DFT results

At the r2SCAN0 level, Hf2Sn3S2Se8 (P3m1) (+4.5% biaxial strain in the (0001) plane) shows a theoretical electronic band gap of 2.16 eV.
According to PBEsol, Tl2MnF4 (I4/mmm, tetragonal) has an electron effective mass m* of 0.45 mₑ.
According to PBEsol, Co3Ag2Cu (C2/m) has a density of electronic states g(E) within roughly 0.2 eV on either side of the Fermi level of 0.850 states/eV per atom, a spin polarisation near the Fermi level of -62.32 % and a largest local magnetic moment (spin contribution) of 1.662 μ_B.
At the r2SCAN level, UPtSb (P63/mmc, hexagonal) (remark: doubtful) shows a ΔH_f of -0.64 eV atom⁻¹.
At the vdW-DF-C09 level, Mg4Sc5Ni (P4/mmm, tetragonal) (-1% uniaxial deformation along [001]) shows a mean atomic volume of 21.2 Å3/atom.
At the r2SCAN level, ScNbN2 (P-6m2, hexagonal) shows a theoretical electronic band gap of 0.00 eV.
Experiment gives unstrained MgTe (F-43m) a band gap of 3.5 eV (quoted in the Experimental column of Table 1). At the PBEsol level, NiAs-type MgTe (P63/mmc, hexagonal) (+1% uniaxial deformation along [1-100]) shows a theoretical smallest direct gap of 1.879 eV.
According to r2SCAN, Na2TlBr3 (Immm, orthorhombic) has a ΔH_f of -1.60 eV atom⁻¹.
According to optB88-vdW, SiSn (P-4m2, tetragonal) has a density of electronic states g(E) within roughly 0.2 eV on either side of the Fermi level of 0.062 states/eV per atom.
At the HSE06 level, Zr2SnS2Se4 (P3m1, trigonal) shows a theoretical smallest direct gap of 1.671 eV.
According to SCAN, Pd6Mg2B (Fm-3m, cubic) (remark: doubtful: it includes the strain energy of another functional's geometry) has a ΔH_f of -0.65 eV atom⁻¹.
According to PBEsol, Pt2NiAl3 (P-4m2) (at 8 GPa) has a mean atomic volume of 15.6 Å3/atom.